First-principles data

Q: What does DFT-r2SCAN give for rhombohedral ScZr2B4C (No. 166)?
A: The unscreened plasma frequency ωp from the r²SCAN functional is 3.55 eV, the line resistivity at 8 nm linewidth and 300 K (square cross-section, r2SCAN) is 34.3 uOhm cm, the Ziman resistivity ρe-ph at T = 77 K (r²SCAN) is 0.63 uOhm cm, the Drude relaxation time at 300 K (r2SCAN) is 22.9 fs, the temperature coefficient of resistivity (TCR) due to electron-phonon scattering at 300 K is 0.537 % per K and the ρ_max/ρ_min over crystal directions in r2SCAN is 1.71.

Task: estimate the DFT-PBEsol result for Sc2InC MAX phase.
Answer: G-modulus 57 GPa and elastic modulus 141 GPa

Task: estimate the r²SCAN+U result for triclinic Hf3V4O16 (hafnium vanadium oxide) (No. 2).
Answer: G-modulus 58 GPa and elastic modulus 154 GPa

Q: What does DFT-HSE06 give for orthorhombic Ga3SbP2 (No. 44)?
A: The calculated band gap Eg is 1.40 eV.
In the lab, Ga3SbP2 (alloy, F-43m) shows a band gap of 1.7 eV (film, spectroscopic ellipsometry).

Q: What does DFT-r2SCAN give for LiCuO2 (C2/m)?
A: The mean atomic volume is 9.3 Å³/atom.

Q: What does r²SCAN+rVV10 give for the (100) surface of orthorhombic SiS2 (Ibam)?
A: The E_surf is 0.11 J m⁻².

Q: What does DFT-r2SCAN give for tetragonal Ba2Ca2Zn3As3F5 (No. 129)?
A: The E_form is -2.51 eV per atom.

Q: What does perturbation theory (r²SCAN) give for triclinic Cu2WO4 (copper tungsten oxide) (No. 2)?
A: The high-frequency dielectric constant used as input to AMSET is 6.5.

Task: estimate the Boltzmann equation in PET-MAD, on a structure that the potential relaxed and DFT didn't, with Al's mass set to 121.8 result for rhombohedral Ca2AlSbO6 (No. 146) (temperature: 300, mass of: Al, mass: 121.8).
Answer: MLIP-BTE ⟨κl⟩ at 300 K with one element assigned a different mass 7.89 W/m-K, lattice thermal conductivity along the most conductive direction at 300 K from the Boltzmann transport equation (machine-learned potential, atomic mass of one element changed) 8.66 W/m-K, phonon thermal conductivity κph in the lowest-κ direction at 300 K, from the Boltzmann equation with an ML potential and a modified mass for one element 6.35 W/m-K, ratio of maximum to minimum directional lattice thermal conductivity at 300 K from the Boltzmann transport equation with a machine learning potential and a modified atomic mass for one element 1.36, average κL at 300 K without isotope scattering (MLIP, BTE, one element's mass altered) 7.91 W/m-K and mean frequency-normalised phonon broadening at 300 K from Boltzmann transport using an ML force field with one element's atomic mass artificially changed 2.07 %

Q: What does DFT-r2SCAN give for a (100)-oriented surface of tetragonal Ca6CBi2 (No. 123) (remark: may be polar)?
A: The E_surf is 0.75 J m⁻².

Q: What does DFT-HSE06 give for trigonal SrMgZnN2 (strontium magnesium zinc nitride) (No. 156)?
A: The calculated direct band gap is 2.10 eV.

Q: What does DFT-r2SCAN give for hexagonal Mg2ZnN2 (magnesium zinc nitride) (No. 194)?
A: The E_form is -0.66 eV per atom.

Task: estimate the DFT-r2SCAN result for cubic Cd4Se3S (No. 215).
Answer: E_form -0.77 eV per atom

Q: What does DFT-r2SCAN give for Li3LaBi2Te2O12 (I41/acd)?
A: The G-modulus is 50 GPa and the elastic modulus is 130 GPa.

Q: What does DFT-PBEsol give for cubic CaMg2 intermetallic (No. 227)?
A: The magnetization M is 0.00 μB per atom.

Task: estimate the HSE06 with spin-orbit coupling where it matters result for GaO(OH) (Pmn21).
Answer: CBM effective mass 0.41 mₑ